DFT-LDA gives TaSn₄S₁₀ (space group P3̄m1) a density of states N(E) averaged over approximately E_F ± 0.4 eV of 0.172 states/eV per atom.
LAK predicts that HfPd₄Te₅Se₅ (space group P3m1) has a density of states N(E) averaged over approximately E_F ± 0.4 eV of 0.375 states/eV per atom.
DFT (PBEsol) gives Hf₃NbS₈ (space group Pm3̄m) (pressure: 4.5 GPa) (remark: doubtful: the average over energy may be far from the value at the Fermi level itself, and can even change the other way) a density of states N(E) averaged over approximately E_F ± 0.4 eV of 0.489 states/eV per atom.
r2SCAN meta-GGA gives TiRuO₄ (space group P4̄2₁m) (+0.5% (100) biaxial strain) a density of states N(E) averaged over approximately E_F ± 0.4 eV of 0.486 states/eV per atom, a strain energy per atom of 0.316 meV/atom and an average in-plane stress (tensile positive) of 1.149 GPa.
r2SCAN meta-GGA predicts that CuNiSeTe (space group Pmm2) has a density of states N(E) averaged over approximately E_F ± 0.4 eV of 0.837 states/eV per atom.
DFT (PBE) gives ordered Ge₀.₇₅Si₁.₂₅C (space group Pm) (+2.4% (100) biaxial strain) a density of states N(E) averaged over approximately E_F ± 0.4 eV of 0.175 states/eV per atom and an average in-plane stress (tensile positive) of 4.005 GPa.
GFN1-xTB (tight binding) predicts that NbW₂MoS₈ (space group P3m1) (+2% (0001) biaxial strain) has a density of states N(E) averaged over approximately E_F ± 0.4 eV of 0.258 states/eV per atom, a strain energy per atom of 8.470 meV/atom and an average in-plane stress (tensile positive) of 3.782 GPa.
DFT (PBEsol) gives ThPd4Al8 (space group I4/mmm) a density of states N(E) averaged over approximately E_F ± 0.4 eV of 0.343 states/eV per atom, a Voigt–Reuss–Hill shear modulus of 74.71 GPa, a Young's modulus (Voigt–Reuss–Hill average) of 189.3 GPa, an elastic constant C11 of 258.8 GPa, an elastic constant C12 of 82.05 GPa and an elastic constant C13 of 72.09 GPa.
LAK predicts that NbTi₃O₈ (space group Pmm2) (+4.5% (100) biaxial strain, out-of-plane dimension fixed) has a density of states N(E) averaged over approximately E_F ± 0.4 eV of 0.574 states/eV per atom.
AM05 gives KCoF₃ (space group P4/mmm) (ε_[100] = -1%, uniaxial) a density of states N(E) averaged over approximately E_F ± 0.4 eV of 0.705 states/eV per atom, a largest local magnetic moment (spin contribution) of 2.622 μB, a strain energy per atom of 0.234 meV/atom and a uniaxial stress (+ tensile, − compressive) of -0.940 GPa. Measurements on unstrained KCoF3 (P4/mmm) find an ordered moment of 3.33 μB (powder, for Co, neutron diffraction).
WC gives GeWO₅ (space group Pmn2₁) (in the unit cell of SnWO₅) (remark: doubtful) a density of states N(E) averaged over approximately E_F ± 0.4 eV of 0.183 states/eV per atom.
DFT (PBE) gives CuMnSb (space group I4̄m2) (uniaxially strained by -4.5% along [100], zero transverse strain) a density of states N(E) averaged over approximately E_F ± 0.4 eV of 0.344 states/eV per atom and a largest local magnetic moment (spin contribution) of 4.218 μB. Experiment gives unstrained CuMnSb (cubic, F-43m) an ordered moment of 3.9 μB (for Mn, 4.2 K).
DFT (PBE) gives Li3V3S5Se (space group Cm) (-0.75% biaxial strain in the (001) plane) a density of states N(E) averaged over approximately E_F ± 0.4 eV of 0.456 states/eV per atom.
PBEsol+D3(BJ) gives SbI₄ (space group Imma) (remark: doubtful) a density of states N(E) averaged over approximately E_F ± 0.4 eV of 0.698 states/eV per atom.
DFT (PBE) predicts that Pb₃HfNb₂O₉ (space group Cmmm) (+2.4% (001) biaxial strain) has a density of states N(E) averaged over approximately E_F ± 0.4 eV of 0.323 states/eV per atom and an average in-plane stress (tensile positive) of 7.145 GPa.
DFT (PBEsol) predicts that CuS2 (space group Pa-3) (-2% uniaxial strain along [111]) has a density of states N(E) averaged over approximately E_F ± 0.4 eV of 0.503 states/eV per atom, a strain energy per atom of 2.548 meV/atom and a uniaxial stress (+ tensile, − compressive) of -2.490 GPa.
rVV10 gives MnMoP₂ (space group P6̄m2) (pressure: 3 GPa) a density of states N(E) averaged over approximately E_F ± 0.4 eV of 0.511 states/eV per atom and a largest local magnetic moment (spin contribution) of 1.437 μB.
DFT (PBEsol) predicts that Co₄Hf₄Si₇ (space group I4/mmm) (ε_[001] = +2%, uniaxial) has a density of states N(E) averaged over approximately E_F ± 0.4 eV of 0.471 states/eV per atom, a strain energy per atom of 5.615 meV/atom and a uniaxial stress (+ tensile, − compressive) of 6.545 GPa.
rev-vdW-DF2 gives HfIr₃Rh₃As₄ (space group Amm2) (-1% (100) biaxial strain) a density of states N(E) averaged over approximately E_F ± 0.4 eV of 0.517 states/eV per atom, a strain energy per atom of 1.810 meV/atom and an average in-plane stress (tensile positive) of -1.872 GPa.
DFT-LDA predicts that CoNi3Si8 (space group Pmmm) (+2% biaxial strain in the (001) plane, other dimensions held) has a density of states N(E) averaged over approximately E_F ± 0.4 eV of 0.244 states/eV per atom.
optB88-vdW predicts that Ta3Nb4N7 (space group I4/mmm) (-3% biaxial strain in the (001) plane, other dimensions held) has a density of states N(E) averaged over approximately E_F ± 0.4 eV of 0.430 states/eV per atom.
DFT-LDA predicts that GeGa₄Te₇ (space group P3̄m1) has a density of states N(E) averaged over approximately E_F ± 0.4 eV of 0.447 states/eV per atom.
DFT (PBE) gives IrNiSi4 (space group R-3m) a density of states N(E) averaged over approximately E_F ± 0.4 eV of 0.247 states/eV per atom.
PBE+D3(BJ) predicts that BaPb₃ (space group R3̄m) (ε_[0001] = +1%, uniaxial) has a density of states N(E) averaged over approximately E_F ± 0.4 eV of 0.483 states/eV per atom, a strain energy per atom of 0.652 meV/atom and a uniaxial stress (+ tensile, − compressive) of 0.545 GPa.